DFT results

magnesium selenate in Cmcm by HSE → volume 12.3 Å³/atom
monoclinic Sr2ScSbO6 by evGW0 from r²SCAN → least direct gap by evGW0 6.88 eV
PbCdTe2 in R-3m, (10-17) face by r²SCAN+rVV10 → surface energy 0.43 J/m2
Y6GeS4 in Cmcm, (130) face by r²SCAN+rVV10 → surface energy 1.00 J/m2
BaGe2P2 in P4_2mc by an optimally tuned hybrid with spin-orbit coupling → calculated band gap 1.18 eV
Sc2Ti3Ge4 in Pnma, (001) face by r²SCAN → work function 4.03 eV
Ba2W2N5 in P21/c by r²SCAN → shear modulus 30 GPa, Young's modulus 77 GPa
Hf3SiC in Cmcm, (130) face by r²SCAN → surface energy 1.93 J/m2
Ti9SnO20 in C2/m, cobalt atom occupying a titanium lattice site by r²SCAN, against HSE06's band edges → defect's donor level, below the conduction-band bottom 2.87 eV, depth of Co's deepest level 1.43 eV, defect's acceptor level, above the valence-band top 1.08 eV
TiFeP in P-62m by r²SCAN → largest atomic moment 1.93 μB, magnetisation 0.00 T, size of the spin polarisation at Fermi level 0.00 %, lead of parallel spins over the best other order -55 meV per magnetic atom
BaMg11 in I4_1/amd by r²SCAN → energy of formation -0.06 eV/atom
HfTi4N4 in C2/m by r²SCAN → net moment 0.00 μB/atom
RaAl2O4 in P6322, (0001) surface by band alignment in G0W0 (on r²SCAN's bands) (remark: from the mean of two faces 1.3 eV apart) → ionisation energy by G0W0 at the most stable face 7.51 eV, electron affinity by G0W0 1.02 eV
CuGe12Si16As3 in P1 by r²SCAN → energy of formation 0.03 eV/atom
antiperovskite MgNi3C, (100) face by RPBE (remark: on the MgNi side of (100), next to Ni) → energy of H2's fragments side by side in RPBE -0.83 eV
Rb5O2 in C2/m by r²SCAN+rVV10 → density 2.54 g/cm³, energy above competing phases 41 meV/atom, cohesive energy 2.33 eV/atom, states at Fermi level 0.25 per eV per atom
Cu2CoO3 in Pmmn by r²SCAN → volume 10.1 Å³/atom; vs experimental value: volume 9.98 Å³/atom (diffraction)
TiPt in P-6m2, NSP calculation by r²SCAN → density 12.89 g/cm³, cohesive energy 5.75 eV/atom, states at Fermi level 1.795 per eV per atom
MnFe3Ga2 in C2/c by r²SCAN → shear modulus 63 GPa, Young's modulus 164 GPa
PrPt3Cu2 in P6/mmm by r²SCAN → bulk modulus 171 GPa
CsV2Br6 in P-31m by r²SCAN+rVV10 → energy of formation -1.40 eV/atom
CdGaSbS in Pca2_1 by r²SCAN+rVV10 → volume 26.6 Å³/atom
La3GaSe2 in Immm by r²SCAN+rVV10 → shear modulus 35 GPa, Young's modulus 90 GPa
scheelite-type CaMoO4 in I41/a by r²SCAN, of the electrons alone, at long wavelengths → refractive index 1.935, birefringence 0.003; vs experimental value: refractive index 1.97 (powellite, at 589 nm, anisotropic crystal), size of the birefringence 0.011 (powellite, at 589 nm)
1T-hafnium(IV) sulfide, orbitals: Hf S by r²SCAN+D3 → exfoliation energy 20.5 meV/Å², share of Hf s at the top of a free layer's filled states 0.00 %, share of Hf d at the top of a free layer's filled states 0.00 %, share of S s at the top of a free layer's filled states 0.00 %, share of S p at the top of a free layer's filled states 98 %, share of Hf s at the bottom of a free layer's empty states 3 %
Heusler Co2FeGe by r²SCAN+rVV10 → net moment 1.50 μB/atom; vs experimental value: saturation moment per atom 1.39 μB (at 4.2 or 5 K)
Ba2Ni2Hg in Cmmm by r²SCAN → density 7.17 g/cm³, energy above competing phases 161 meV/atom, cohesive energy 2.87 eV/atom, states at Fermi level 0.73 per eV per atom
In4SnBi4 in I4/m, (301) face by RPBE (remark: relaxed again to a c axis 6% longer than its try's) → adsorption energy of CO by RPBE 0.00 eV
Ba2SnTe3 in C2/c, (010) face by the study of adsorption in HSE06 (starting from r²SCAN+rVV10's structures) → adsorption energy of S by HSE06 0.26 eV
Ba2CeMnO5 in Imma by r²SCAN+U → volume 17.3 Å³/atom
Y2Ru2Si in C2/c by r²SCAN → bulk modulus 121 GPa
CdIn2Ga2P4Se in R3m, (11-20) face by r²SCAN+rVV10 → ionization energy 5.52 eV